Simulation summary

When Ni3Fe (Fm-3m, no. 225) is calculated with GGA-PBEsol, the computed band gap E_g is 0.00 eV.

When rock salt ErSb (Fm-3m, no. 225) (+2% (111) biaxial strain, out-of-plane dimension fixed) is calculated with RPBE, the N(E) within ~0.2 eV of E_F is 7.462 states/eV per atom, the mean Fermi velocity ⟨v_F⟩ is 0.396 10⁵ m/s, the degree of spin polarisation around E_F is -96.08 % and the maximum spin magnetic moment on a single atom is 2.638 Bohr magnetons. Experiment gives unstrained ErSb (Fm-3m) an ordered moment of 7 μB (for Er).

We ran HSE06 on La3AgSiS7 (P63, no. 173) and found that its computed E_g (direct) is 2.983 eV.

We ran GGA-PBE on SnSi4C5 (R3m) (+6.75% shear strain between [1-100] and [0001]) and found that its m_e* is 0.40 mₑ.

When zinc-blende HgSe (F-43m) (+4.5% biaxial strain in the (001) plane) is calculated with PET-OMAD-S (machine-learned potential), the lowest optical-branch frequency at the BZ center (negative for an imaginary mode) is 110.0 1/cm.

When β-GaN (with the lattice vectors of AlN) is calculated with PBE+D3, the low-frequency dielectric constant is 9.2. As measured, unstrained GaN (zincblende, F-43m) has a static permittivity of 9.4 (300 K).

When tetragonal BaTiO3 is calculated with GGA-PBEsol (remark: doubtful), the cell volume per atom is 12.8 Å^3/atom. Experiment gives it a volume of 12.81 Å³/atom (298 K, diffraction).

We ran PET-MAD-S 1.6 (machine-learned potential) on InGaZnO4 (R3m, no. 160) (uniaxial strain ∥ [11-20]: -3%, transverse dimensions constant) and found that its ΔE vs. the undeformed cell is 8.920 meV per atom and its uniaxial stress (tension positive) is -8.385 GPa.

When MgO (Fm-3m) is calculated with PBE0@PBE, the computed E_g (direct) is 7.319 eV. In the lab, it shows a band gap of 7.8 eV (direct).

When NaBrF2 (R-3m) is calculated with GGA-PBEsol, the computed E_g (direct) is 3.044 eV.

We ran LDA on Mg2PtPd (Fm-3m, no. 225) and found that its N(E) within ~0.2 eV of E_F is 0.357 states/eV per atom and its mean Fermi velocity ⟨v_F⟩ is 7.969 10⁵ m/s.

We ran GW (G₀W₀@PBE) on rhombohedral CsGeCl3 (with the lattice vectors of CsGeBr3) and found that its computed band gap E_g is 3.80 eV.

When TiNb2TaC4 (P2/m, no. 10) is calculated with WC, the computed band gap E_g is 0.00 eV.

We ran r²SCAN on Ba2SrTi3O9 (Cmmm, no. 65) (-0.8% strain applied along the [100] axis) and found that its m_e* is 0.62 mₑ.

When cubic perovskite BaZrO3 (external pressure of 6 GPa) is calculated with GGA-PBE, the cell volume per atom is 14.6 Å^3/atom. In experiments on BaZrO3 (Pm-3m) at ambient pressure, the volume is 14.73 Å³/atom (diffraction).

When Li4SrSe2I2 (P4/mmm, no. 123) (+1% strain applied along the [110] axis) is calculated with RPBE, the m_e* is 0.55 mₑ.

When Pb2ZrTiO6 (P4/mmm, no. 123) is calculated with GGA-PBEsol (remark: doubtful), the m_e* is 0.27 mₑ.

When Pt is calculated with GGA-PBEsol, the elastic stiffness constant C44 is 77.81 GPa, the Voigt-Reuss-Hill Poisson ratio ν_VRH is 0.394, the longitudinal sound speed in the polycrystalline material is 4.189 km/s, the transverse wave speed c_T in a polycrystalline solid is 1.751 km/s and the Debye temperature derived from elastic moduli is 239.1 K. In the lab, it shows a C44 of 76.5 GPa (single crystal, 300 K), a Poisson's ratio of 0.39 (298 K, annealed), a longitudinal speed of sound of 3.96 km/s (298 K), a transverse speed of sound of 1730 m/s (293 K) and a Debye temperature of 234 K (0 K).

We ran WC on a nanosheet of ZrSnSe4 and found that its N(E) within ~0.2 eV of E_F is 0.220 states/eV per atom.

When Li3CuB4C4 (P2/m, no. 10) (uniaxial strain ∥ [001]: +3%, transverse dimensions constant) is calculated with GGA-PBE, the ΔE vs. the undeformed cell is 3.733 meV per atom and the uniaxial stress (tension positive) is 5.143 GPa.

When Cu2HgSiTe4 (I-4) is calculated with PET-MAD-S 1.6 (machine-learned potential), the elastic stiffness constant C44 is 29.51 GPa.

We ran r²SCAN on CoPt3Ge4 (Pm, no. 6) ((001)-plane biaxial strain: +2.25%) and found that its ΔE vs. the undeformed cell is 12.33 meV per atom and its mean in-plane stress (negative in compression) is 5.528 GPa.

When cubic perovskite BaMoO3 (Pm-3m, no. 221) ((110)-plane biaxial strain: -2%) is calculated with MACE-MPA-0 (machine-learned potential), the cell volume per atom is 14.0 Å^3/atom.

We ran GGA-PBE on Ni2SiO4 (Fd-3m, no. 227) (ferromagnetic (001) planes stacked antiferromagnetically) and found that its volumetric mass density is 5.163 g cm⁻³ and its ⟨d_NN⟩ is 1.795 Å. As measured, Ni2SiO4 (spinel, Fd-3m) has a density of 5.35 g/cm³.

We ran HSE06@PBE on SnSiO4 (P321, no. 150) and found that its computed band gap E_g is 4.14 eV.

When Pt3SSe4Te (Cm, no. 8) is calculated with PBE+D3(BJ), the N(E) within ~0.2 eV of E_F is 0.434 states/eV per atom.

We ran PBEsol+U on TiSiO4 (P2, no. 3) ((100)-plane biaxial strain: -3%) and found that its computed E_g (direct) is 4.438 eV.

We ran MACE-MPA-0 (machine-learned potential) on Fe6PtNi (P4/mmm, no. 123) and found that its cell volume per atom is 12.5 Å^3/atom.

When Ga2AlN3 (P3m1, no. 156) ((0001)-plane biaxial strain: +1.5%) is calculated with GGA-PBEsol, the cell volume per atom is 11.3 Å^3/atom.

We ran GGA-PBE on tetragonal PbTiO3 (remark: doubtful) and found that its m_e* is 1.06 mₑ.

When Li3As (P63/mmc, no. 194) is calculated with GGA-PBE (remark: without LO-TO splitting), the highest-frequency Γ mode without LO–TO splitting is 456 1/cm.

We ran LDA on open-framework Si (Si24) (Cmcm, no. 63) ((001)-plane biaxial strain: -2.25%) (remark: without LO-TO splitting) and found that its highest-frequency Γ mode without LO–TO splitting is 567 1/cm. When unstrained Si (diamond cubic, Fd-3m) is measured, the highest zone-centre phonon is 520 cm⁻¹ (single crystal, micro-Raman).